We ran PET-OMat-S (machine-learned potential) on Mo4MnPtNi2 in P4/mmm and found that its atomic volume is 14 Å³/atom.
When a two-dimensional structure of tungsten disulphide in P63/mmc (2L) is calculated with HSE06@PBE, the calculated electronic band gap is 1.9 eV. When WS2 (2H, P63/mmc) is measured, the optical gap is 1.99 eV (monolayer, film, photoluminescence).